DFT results

crystal; symmetry; system; observed; functional; remark; result
monoclinic K4NiPdS4; No. 12; -1.2% biaxial strain in the (001) plane; -; HSE06; -; "calculated minimum direct band gap 2.840 eV; energy difference ΔE with respect to the unstrained lattice 1.473 meV/atom; average in-plane stress (σxx + σyy)/2 (tensile > 0) -0.756 GPa"
orthorhombic SiO2 (silicon(IV) oxide); No. 19; +2% biaxial strain in the (010) plane; unstrained SiO2 (P42/mnm): optical gap 8.75 eV (single crystal, 290 K, optical absorption threshold); BEEF-vdW; -; calculated minimum direct band gap 5.530 eV
monoclinic C6H5NO3; No. 11; -; -; rVV10; -; calculated minimum direct band gap 2.613 eV
Hf2Pt2S3Se5; P3m1; -2% uniaxial strain along [1-100]; -; HSE06+D3; -; "calculated minimum direct band gap 1.661 eV; energy difference ΔE with respect to the unstrained lattice 4.045 meV/atom; uniaxial stress (+ tensile, − compressive) -2.758 GPa"
orthorhombic C10H4F2O2Se; No. 62; -; -; HSE06+D3; -; "calculated minimum direct band gap 4.413 eV; hole effective mass (harmonic mean over directions) 8.587 m_0"
trigonal ordered In0.625Ga0.375Se0.875S0.125; No. 156; +2.4% biaxial strain in the (0001) plane; -; TASK; -; calculated minimum direct band gap 1.105 eV
36H-SiC; P3m1; -; SiC (cubic, F-43m): smallest direct gap 6.0 eV (300 K); DD-PBE0; -; calculated minimum direct band gap 3.888 eV
monoclinic Ti5Pt3Ni2Ge5; No. 5; -; -; HSE12; -; calculated minimum direct band gap 1.403 eV
tetragonal LiAg2NbSe4; No. 111; -; -; HSE06; -; "calculated minimum direct band gap 2.195 eV; hole effective mass (harmonic mean over directions) 0.691 m_0"
PtSeO4; Cmcm; at 7.5 GPa; -; GW (G0W0@HSE06); -; calculated minimum direct band gap 2.223 eV
monoclinic IrAuS4; No. 10; +1.5% biaxial strain in the (001) plane; -; ωB97X; -; calculated minimum direct band gap 6.095 eV
monoclinic Ca3V2O8 (tricalcium divanadate); No. 12; -; Ca3V2O8 (R3c): optical gap 3.5 eV (fundamental absorption boundary, optical absorption); r2SCAN; -; calculated minimum direct band gap 3.996 eV
rhombohedral LaAlP2O6; No. 166; -; -; QSGW; doubtful: the k-points may have missed a band edge, or a crossing of bands; calculated minimum direct band gap 6.310 eV
rhombohedral Rb2CaSe2O8; No. 166; -2.25% biaxial strain in the (0001) plane; -; HSE06; -; "calculated minimum direct band gap 6.072 eV; hole effective mass (harmonic mean over directions) 4.719 m_0; energy difference ΔE with respect to the unstrained lattice 5.160 meV/atom; average in-plane stress (σxx + σyy)/2 (tensile > 0) -2.162 GPa"
triclinic C26H12S8; No. 2; at 2 GPa; -; HSE06+D3(BJ); -; calculated minimum direct band gap 1.794 eV
chalcopyrite cadmium germanium diarsenide; -; -3.6% biaxial strain in the (100) plane; unstrained CdGeAs2 (I-42d): band gap 0.54 eV (298 K); HSE06; -; calculated minimum direct band gap 0.575 eV
monoclinic In2Ga4SeS5; No. 8; +5.4% shear strain between [010] and [100]; -; CAM-B3LYP; -; calculated minimum direct band gap 4.610 eV
orthorhombic caesium lead bromide; No. 62; -2% uniaxial strain along [001]; -; HSE06; -; calculated minimum direct band gap 3.843 eV
tetragonal Mg3BN3 (magnesium boronitride); No. 123; -; -; HSE06; -; calculated minimum direct band gap 1.564 eV
NaLaZr2O6; R3; -0.75% uniaxial strain along [1-100]; -; r2SCAN; -; calculated minimum direct band gap 4.548 eV
monoclinic Sc4As2Se3; No. 12; -; -; LDA; doubtful: the gap is so narrow that the bands may be crossed or inverted; calculated minimum direct band gap 0.397 eV
tetragonal MgCu2SnTe4; No. 121; -; -; HSE06; -; "calculated minimum direct band gap 0.986 eV; hole effective mass (harmonic mean over directions) 0.227 m_0"
trigonal MnPdPtO6; No. 163; spins alternating (0001) planes; -; HSE06; -; "calculated minimum direct band gap 2.913 eV; max. atomic spin moment ms 3.071 μB"
rhombohedral Pb4ZnSeTe4; No. 160; -; -; HSE06; -; calculated minimum direct band gap 1.620 eV
rhombohedral Cd3Pb2Se4Te; No. 160; -; -; PBEsol; -; calculated minimum direct band gap 0.266 eV
trigonal ScSb5Te9; No. 156; -; -; HSE06+D3(BJ); -; calculated minimum direct band gap 0.567 eV
bcc argon; No. 229; -; Ar (Fm-3m): band gap 14.15 eV; mTASK; -; calculated minimum direct band gap 14.65 eV
Y5InN6; P2/m; -; -; HSEsol; -; calculated minimum direct band gap 1.581 eV
monoclinic Cd5Zn2STe6; No. 8; -; -; HSE06; -; calculated minimum direct band gap 1.556 eV
monoclinic Sr2CPNIBr; No. 6; -; -; GLLB-SC; -; calculated minimum direct band gap 4.969 eV
monoclinic C20H12F2N4O4; No. 15; +1.5% biaxial strain in the (100) plane; -; RS-DDH; -; calculated minimum direct band gap 3.716 eV
triclinic CuAg3Cd2Ge2S2Te6; No. 1; -; -; PBE0; -; calculated minimum direct band gap 1.355 eV